r2SCAN+D4 gives 2H-tungsten(IV) telluride a ρ of 9.38 g/cm3. Experiment gives WTe2 (Pmn21) a density of 9.43 g/cm³.

r2SCAN+U predicts that the (112) surface of Y2NiGeO6 (space group P21/c) has an E_surf of 1.42 J m⁻².

r²SCAN predicts that In3SnN4 (space group P-43m) has a net spin moment of 0.00 Bohr magnetons per atom.

GGA-PBEsol gives C15 ZrCr2 (space group Fd-3m) an average volume per atom of 14.6 Å3/atom. In experiments on it, the volume is 15.65 Å³/atom (diffraction).

strained cells' stresses (r2SCAN) predicts that TiAuIn (space group F-43m) (temperature: 600, bands: hse06, carriers: electrons, doping: 19) has a longitudinal elastic constant cl (input to AMSET) of 181 GPa.

PBEsol, with HSE06's band energies gives wurtzite BAs (space group P63mc) (carriers: holes) a relative contribution of acoustic modes to the resistivity of holes, to the nearest 5% of 50 % and a hole DOS effective mass from the HSE06 band structure of 0.33 m0.

r2SCAN+rVV10 with independent particles and HSE06's gap, at long wavelengths gives SrSc2S4 (space group Pnma) a static birefringence Δn (IPA) of 0.072 and a long-wavelength refractive index (IPA) of 2.51.

G₀W₀@r2SCAN gives Fe2Se3S (space group Pm) an onset energy of fast electron-initiated impact ionization (G0W0) of 2.2 eV, a theoretical G0W0 band gap used for the impact ionization rates of 0.87 eV, an onset energy of fast impact ionization for holes (G0W0) of 2.7 eV and an electron lifetime τ(Ec + 15 eV) from G_0W_0 of 0.51 fs.

r²SCAN gives Lu9Fe5C9 (space group P2_1/m) a ρ of 9.88 g/cm3, a formation energy with respect to competing phases of 60 meV atom⁻¹, a cohesive energy of 6.02 eV per atom and a density of states at the Fermi energy of 0.26 per eV per atom.

r²SCAN gives an Ag2AuGe2Si3P6(110) slab (space group Cm) an E_surf of 0.67 J m⁻².

r2SCAN, from the Fermi surface predicts that TaV5C3 (space group C2/m) has a mean plasma frequency of 3.55 eV.

DD-r2SCANH with spin-orbit coupling predicts that Ga3Mo4Se10S (space group P321) has a theoretical energy band gap of 1.71 eV.

HSE06+D3 predicts that WMo3Se2S6 (space group P-6m2) has a theoretical smallest valence-to-conduction band separation at the same k-point of 1.35 eV, a theoretical band gap in the presence of spin-orbit coupling of 1.06 eV, a ρ of 6.62 g/cm3 and a formation energy with respect to competing phases of 26 meV atom⁻¹.

r²SCAN predicts that a BaCa2O3(10-13) slab (space group P-3m1) has an E_surf of 0.65 J m⁻².

r²SCAN predicts that ThCuPSe (space group P3m1) has a shear modulus G of 36 GPa and a tensile modulus of 93 GPa.

r²SCAN predicts that TaVSi (space group Pnma) has a formation energy from the elements of -0.68 eV per atom.